First-principles data

Within HSE06, ZnNiRhO4 [Imma] is found to have a largest unsigned sphere-projected magnetic moment among nickel sites of 1.62 Bohr magnetons and a largest unsigned sphere-projected magnetic moment among rhodium sites of 0.52 Bohr magnetons.

magnesium vanadium oxide (MgV₂O₄) [No. 57] was studied in HSE06, where its largest unsigned sphere-projected magnetic moment among vanadium sites equals 1.48 Bohr magnetons. In experiments on MgV2O4 (tetragonally distorted spinel, I-4m2), the ordered moment is 0.47 μB (for V, neutron diffraction).